Simulation summary

DFT (PBEsol) gives Ta2W3N5 (space group P-6m2) a formation enthalpy of -0.68 eV per atom.
HSEsol gives dimanganese boride (space group I4/mcm) (+2% (100) biaxial strain) an atomic volume of 8.4 Å^3/atom. Measurements on unstrained Mn2B (I4/mcm) find a volume of 9.29 Å³/atom (diffraction).
HSE06 hybrid DFT gives AgZnVO4 (space group I-4) (+0.8% (100) biaxial strain) a lowest ω_opt(Γ) (< 0 if imaginary) of 59.36 cm⁻¹.
HSE06 hybrid DFT gives Mo3Rh2Co (space group P-6m2) a calculated band gap Eg of 0.00 eV.
HSE06 hybrid DFT predicts that Sc2SbTe (space group R-3m) has a lowest ω_opt(Γ) (< 0 if imaginary) of 115.5 cm⁻¹.
rev-vdW-DF2 gives Cs2Ag2HfS4 (space group C222) a direction-averaged hole mass mh (harmonic mean) of 0.939 mₑ.
PBEsol+D3(BJ) predicts that Li2BaTiO4 (space group I-42m) has an ε(0) of 10.6.
DFT (PBEsol) gives SnHfO3 (space group Pm-3m) a ⟨ε∞⟩ of 7.663, a long-wavelength refractive index n∞ averaged over polarisation directions of 2.768 and an extraordinary minus ordinary refractive index of 0.000.
DFT (PBEsol) predicts that AlGa3N4 (space group P-43m) has an atomic volume of 11.1 Å^3/atom.
DFT (PBEsol) predicts that CuNi4AlP (space group P4/mmm) has a c33 of 288.9 GPa, a c44 of 87.17 GPa, a VRH Poisson's ratio of 0.317, a longitudinal wave velocity of the polycrystalline aggregate of 6.403 km s⁻¹, an aggregate shear-wave velocity VS of 3.316 km s⁻¹ and an elastic Debye temperature θD of 491.9 K.
MACE-MPA-0 (machine-learned potential) predicts that Mg2MoPt3 (space group P4/mmm) has a Hill-averaged shear modulus GH of 81.69 GPa, a polycrystalline Young's modulus (Hill) of 211.0 GPa, a c11 of 289.9 GPa, a c12 of 93.61 GPa, a c13 of 132.7 GPa and a c33 of 221.7 GPa.
r2SCAN meta-GGA predicts that wurtzite GaP (space group P63mc) (+1% biaxial strain in the (11-20) plane) (remark: without LO-TO splitting) has a highest Γ-point phonon frequency of 365 cm⁻¹. Experiment gives unstrained GaP (zinc blende, F-43m) a highest zone-centre phonon of 367 cm⁻¹ (Raman spectroscopy).
r2SCAN meta-GGA gives Na2SnTeO6 (space group R3) (-2% axial strain in the [0001] direction) a mean strain normal to the load axis of 0.200 %.
DFT (PBEsol) gives Ga4Sn2TeS (space group I-4) (remark: without LO-TO splitting) a highest Γ-point phonon frequency of 243 cm⁻¹.
HSE06 hybrid DFT gives Al4P2AsSb (space group P3m1) a calculated band gap Eg of 1.11 eV.
SevenNet-l3i5 (machine-learned potential) gives Zn2GeSiP4 (space group I-4) an atomic volume of 20.0 Å^3/atom.
r²SCAN+rVV10 predicts that Sr2Fe2OS2Cl2 (space group I4/mmm) has a N(E) within ~0.2 eV of EF of 0.321 states/eV per atom, a spin polarization P close to the Fermi level of -99.43 % and a largest single-site spin moment (m_max) of 3.497 Bohr magnetons.
DFT (PBEsol) predicts that SbSO (space group I4/mmm) (+2% axial strain in the [110] direction) has an atomic volume of 17.3 Å^3/atom.
r2SCAN meta-GGA predicts that In4N3P (space group Cm) has an elastic Debye temperature θD of 339.6 K.
rMS-RPBEl gives WMo2 (space group P4/mmm) a N(E) within ~0.2 eV of EF of 0.513 states/eV per atom.
HSE06 hybrid DFT gives TiTaSb (space group I4/mmm) (+1.8% shear strain between [001] and [110]) a N(E) within ~0.2 eV of EF of 0.413 states/eV per atom, a total energy per atom referenced to zero strain of 0.721 meV per atom and a τ of 0.676 GPa.
DFT-LDA predicts that GaB4AsP3Sb (space group P1) has a direction-averaged hole mass mh (harmonic mean) of 0.312 mₑ.
DFT (PBEsol) predicts that Ta2W2Co (space group I4/mmm) (remark: not the ground state) has a bulk elastic modulus of 248 GPa.
HISS predicts that TiRuCoGa (space group F-43m) (at 4 GPa) has a lowest ω_opt(Γ) (< 0 if imaginary) of 246.3 cm⁻¹.
optB86b-vdW predicts that TaMnCrS6 (space group Cm) has a net magnetization of 0.65 μ_B/atom.
DFT-LDA predicts that CrAl2Ga2 (space group Fmmm) has an elastic Debye temperature θD of 510.1 K.
DFT (PBEsol) gives RbLiZnO2 (space group P3m1) a CBM effective mass of 0.29 mₑ.
MN12-SX gives CdI2-type hafnium(IV) sulfide (at 2 GPa) a calculated band gap Eg of 1.78 eV. Experiment gives HfS2 (P-3m1) a band gap of 2.06 eV (an indirect gap, at 20 K, by optical transmittance and thermoreflectance, on a single crystal).
PET-MAD-S 1.6 (machine-learned potential) gives Sr2CN2F2 (space group P-3m1) (remark: without LO-TO splitting) a highest Γ-point phonon frequency of 2066 cm⁻¹.
r²SCAN+D3(BJ)-ATM gives Ga2SeSTe (space group Cc) a calculated band gap Eg of 2.26 eV.
r2SCAN meta-GGA gives GeSiC2 (space group R3m) (at 10 GPa) a unit-cell parameter a of 3.102 Å, a lattice parameter c of 15.91 Å, a density of 4.685 g/cm^3, a mean distance to the closest neighbouring atom of 1.749 Å, a minimum first-shell distance around Si of 1.897 Å and a maximum first-shell Si–neighbour separation r_max of 1.897 Å.
HSE06 hybrid DFT gives YZrPd2 (space group Amm2) a formation enthalpy of -0.88 eV per atom.